{"compound": "CsCl-type AgLa", "method": "DFT (r2SCAN)", "V/N [Å³ per atom]": 28, "lab value": "volume 26.58 Å³/atom (diffraction)"}
{"compound": "Tl6SeI4 (thallium selenide iodide)", "space_group": "P4/mnc, No. 128", "method": "HSE06+D3", "length of lattice vector a [Å]": 9.000, "cell parameter along the c axis [Å]": 9.588, "lab value": "a = 9.18, c = 9.68 Å"}